Calculated properties

V8N (space group P42/mnm); r2SCAN; near-Fermi-level density of states (DOS, window half-width ≈ 0.4 eV): 0.994 states/eV per atom
CaMg14Zr (space group P-6m2), neutral magnesium vacancy (next to 1 Ca, 10 Mg and 1 Zr), relative to the pure elements, supercell of 32 atoms; r2SCAN (remark: doubtful); energy of formation: 0.6 eV
HfRuSi (space group Pnma), (010) face, t_film = 6.1 Å; mBEEF (remark: doubtful: it includes the strain energy of another functional's geometry); surface energy σ: 2.5 J m⁻²
AgAl3Cu (space group I4mm), neutral copper-on-silver antisite, 45 atoms per supercell; r2SCAN; mean radial displacement of the defect's first coordination shell (positive outward): -0.053 Å; largest atomic shift in the host crystal: 0.062 Å
Al2CaPd3 (space group P6/mmm); r2SCAN; length of lattice vector a: 5.602 Å; c: 3.912 Å; volumetric mass density: 6.455 g/cm³; mean nearest-neighbour distance: 2.654 Å; mean Pd–neighbor distance (8 nearest neighbors): 2.669 Å
ScAl2N3 (space group P-6m2); r2SCAN; calculated widest band gap in the vicinity of the Fermi level: 2.844 eV; calculated energy gap between occupied and unoccupied states: 2.844 eV
AgPt3 (space group R-3m), (11-20) face, t_film = 5.5 Å; v2-sregTM; near-Fermi-level density of states (DOS, window half-width ≈ 0.2 eV): 1.405 states/eV per atom
FeGeMn2, (110) slab, roughly 8 angstroms thick; HSE06; calculated E_gap: 0.0 eV
AgCs2CuO4 (space group Amm2), (010) face, t_film = 7.8 Å; PBEsol; surface energy σ: 0.2 J m⁻²
MgY3Ir2RhZn2 (space group Amm2), (010) surface, 6.2 Å film; HSE06 (remark: doubtful: it includes the strain energy of another functional's geometry); surface energy σ: 1.5 J m⁻²
FeNi3P2 (space group C2/c), (110) face, t_film = 13.5 Å; BEEF-vdW; near-Fermi-level density of states (DOS, window half-width ≈ 0.2 eV): 0.473 states/eV per atom
Au6Ca3GeSi5 (space group Fmm2); PET-OMat-S (machine-learned potential); transverse wave speed cT in a polycrystalline solid: 1.710 km s⁻¹; elastic Debye temperature θD: 212.5 K
TiWSi (space group Pnma); HSE12; near-Fermi-level density of states (DOS, window half-width ≈ 0.4 eV): 0.310 states/eV per atom
Al3As2InP2 (space group Pm), neutral native phosphorus interstitial, 32 atoms per supercell; MS0 (remark: doubtful); net spin magnetisation per cell: 0.333 μ_B; maximum local spin moment: 0.062 μ_B
Ge5Se3SnTe3 (space group Cm), neutral selenium-on-germanium antisite (site 5 of 5), 36 atoms per supercell; HSE06; calculated energy gap between occupied and unoccupied states: 0.000 eV
ZrTi3C2S2 (space group P3m1), neutral Ti vacancy (site 3 of 3), 32-atom cell, from the pure elements; HSE06 (remark: doubtful: it includes the strain energy of another functional's geometry); energy of formation: 5.0 eV
Al2GaInP4 (space group I-42m), (100) face, t_film = 11.1 Å; optB88-vdW; ionisation energy: 5.6 eV
Cl6MoNa2 (space group P-31m); HSE06; maximum local spin moment: 1.713 μ_B
BaBiCaCuO5 (space group P4mm); r2SCAN (remark: doubtful); near-Fermi-level density of states (DOS, window half-width ≈ 0.4 eV): 0.198 states/eV per atom
BrPoSc (space group Pmmn), freestanding sheet, 2L; r2SCAN+D3(BJ)-ATM; cleaving energy: 0.2 J m⁻²
Cu8In3Sn (space group Cm), neutral Cu vacancy (site 1 of 4), 36-atom cell; PBEsol; near-Fermi-level density of states (DOS, window half-width ≈ 0.4 eV): 0.257 states/eV per atom
Hf2S10SnTi2 (space group C2/m), freestanding sheet, 1L nanosheet; rVV10; directionally averaged hole effective mass (harmonic mean): 0.317 mₑ
GeLi2S4Sr (space group I-42m), (100) face, t_film = 6.5 Å; HSE06; calculated direct band gap: 4.035 eV; vs experimental value: bulk GeLi2S4Sr (I-42m): optical gap 3.75 eV (at an unstated temperature, from the absorption edge)
BrO2SrTl (space group P21/m); HSE06; calculated E_gap: 3.2 eV